Simulation summary

BLYP gives CsLu7Se11 in Cmce a unit cell dimension a of 16.400 Å, a lattice parameter b of 14.219 Å and a c-axis lattice parameter of 20.031 Å. Measurements on it find a = 15.849, b = 13.858, c = 19.509 Å (293 K, diffraction, on the paper's own axes). SCAN predicts that Zr₅Ge₃ in #193 has a formation energy of -0.90 eV atom⁻¹. PBEsol predicts that rock-salt TiN in Fm-3m has an ω_TO(Γ) of 536 cm⁻¹. PBE gives CsGdCdSe₃ in #63 a unit cell dimension a of 4.343 Å, a lattice parameter b of 16.337 Å and a c-axis lattice parameter of 11.289 Å. Experimentally, CsGdCdSe3 (Cmcm) has a = 4.278, b = 15.832, c = 11.155 Å (153 K, diffraction, on the paper's own axes). r2SCAN gives copper iron diselenide in #111 a formation energy of -0.39 eV atom⁻¹. PBE+U predicts that gadolinium ferrite perovskite has a formation energy of -2.74 eV atom⁻¹. Measurements on it find a formation enthalpy of -1360 kJ/mol (298.15 K, solid-state electrochemical cells and DSC). HSEsol predicts that monazite lanthanum(III) phosphate has a unit cell dimension a of 6.446 Å, a lattice parameter b of 7.036 Å, a c-axis lattice parameter of 8.211 Å and a β of 126.27 °. Measurements on it find a = 6.839, b = 7.075, c = 6.508 Å (monazite, P21/n setting, powder XRD, on the paper's own axes). BLYP predicts that LuCo₃ in #166 has a formation energy of -0.26 eV atom⁻¹. PBE predicts that Fe₄O₅ in #63 has a c33 of 225 GPa, a c44 of 56.8 GPa and a c66 of 59.5 GPa. HSE06+D3 gives Ga4SnSe7 in Pc (remark: D3 may have made this false) a calculated lowest direct bandgap of 2.82 eV. In experiments on it, the band gap is 2.55 eV (monoclinic, single crystal). PBE gives nickel tantalate in #136 a spin moment at the Ni site of 1.55 μB. Experiment gives NiTa2O6 (P42/mnm) an ordered moment of 1.93 μB (tri-rutile, for Ni, 2 K, neutron powder diffraction). PBE0 predicts that L21 Ni₂ZrSn has a mean atomic volume of 15.3 Å3/atom. When it is measured, the volume is 15.38 Å³/atom (diffraction). CAM-B3LYP predicts that SrBi2O6 in P-31m (on the r2SCAN structure) has a calculated lowest direct bandgap of 5.73 eV. vdW-DF2 predicts that iron(III) oxychloride in #59 has a mean atomic volume of 17.3 Å3/atom. In experiments on it, the volume is 16.47 Å³/atom (diffraction). rev-vdW-DF2 gives LiSrBO3 in P21/c a unit cell dimension a of 6.470 Å, a lattice parameter b of 6.714 Å, a c-axis lattice parameter of 7.700 Å and a β of 122.57 °. Experiment gives it a = 6.476, b = 6.684 Å (diffraction, on the paper's own axes). RPBE gives bromellite (beryllium monoxide) (remark: the highest polar mode's) an ω_TO(Γ) of 683 cm⁻¹. When it is measured, the zone-centre TO phonon is 722 cm⁻¹ (wurtzite, E1, Raman spectroscopy).